Simulation summary

With MS2, we obtain for Al4BGaP6 [Cm] (+3% uniaxial strain along [010], other dimensions held) a computed smallest valence-to-conduction band gap at the same k-point of 1.557 eV.
Calculations on ScBiGa2O6 [P-3] with MACE-MPA-0 (machine-learned potential) yield an incompressibility of 155 GPa.
Calculations on lithium disulfide [P6_3/mmc] (+4.5% biaxial strain in the (0001) plane) with GGA-PBEsol yield a strain energy per atom of 18.27 meV atom⁻¹ and a mean in-plane normal stress in the tension-positive convention of 3.914 GPa.
Calculations on Co2Fe4Ni3Pt [Amm2] with PBEsol+DMFT yield a long-time d-shell moment in the paramagnet (maximum over sites) of 2.431 Bohr magnetons and a maximum instantaneous local moment of a d shell of 2.710 Bohr magnetons.
Calculations on zirconium trisulfide [Cmcm] (+1.5% uniaxial strain along [001]) with HSE06+D3 yield a volume per atom of 21.6 A^3/atom.
Calculations on La3RhAl3Sn2 [P-62m] with r²SCAN yield a volume per atom of 24.8 A^3/atom.
With rSCAN, we obtain for MoCr2C [Cmcm] a computed bandgap energy of 0.00 eV.
With PET-OMat-S (machine-learned potential), we obtain for ferric phosphate [C2] a volume per atom of 17.8 A^3/atom. When FePO4 (P3121) is measured, the volume is 13.73 Å³/atom (diffraction).